First-principles data

Ti2Pd2Cu2InAl in P-4m2 by r2SCAN → volume per atom 15.0 Å^3/atom
trigonal YCu3As2 in P-3m1 by PBEsol → volume per atom 15.7 Å^3/atom
orthorhombic NbRu in Cmcm by r2SCAN → volume per atom 16.1 Å^3/atom; vs experimental value: NbRu (P4/mmm): volume 15.21 Å³/atom (diffraction)
Ca2AgIn in P4/mmm by PET-MAD-S 1.6 (machine-learned potential) → volume per atom 26.6 Å^3/atom
hexagonal Y2AuZnSi2 in P-6m2 by LDA → volume per atom 19.2 Å^3/atom
CaMnAs in P4/nmm by HSE06+D3(BJ) (remark: doubtful) → volume per atom 20.2 Å^3/atom
monoclinic LuYTa2O8 in P2 by vdW-DF-cx → volume per atom 12.0 Å^3/atom
orthorhombic GaAlB2Sb4 in Pmm2 by r2SCAN → volume per atom 23.4 Å^3/atom
InGaSeTe in P3m1, -1.5% biaxial strain in the (0001) plane by optB88-vdW → volume per atom 31.0 Å^3/atom
trigonal MgHg2Zn3S6 in P3m1 by PET-OMAD-S+D3(BJ) (machine-learned potential) → volume per atom 21.0 Å^3/atom
V3WRu2 in P4/mmm by PET-OMAD-S (machine-learned potential) → volume per atom 13.5 Å^3/atom
monoclinic Zr2Mo2CN in P2/m by SG4 → volume per atom 13.9 Å^3/atom
rhombohedral BiAsSe3 in R3m, at 3 GPa by sX-LDA → volume per atom 23.2 Å^3/atom
rhombohedral RbNa2YCl6 in R3 by LDA → volume per atom 26.3 Å^3/atom
rhombohedral Ba2AuO2F in R-3m by HSE06 → volume per atom 22.7 Å^3/atom
rhombohedral Ba2IrCu in R3m, +1.5% biaxial strain in the (0001) plane by PBEsol → volume per atom 34.2 Å^3/atom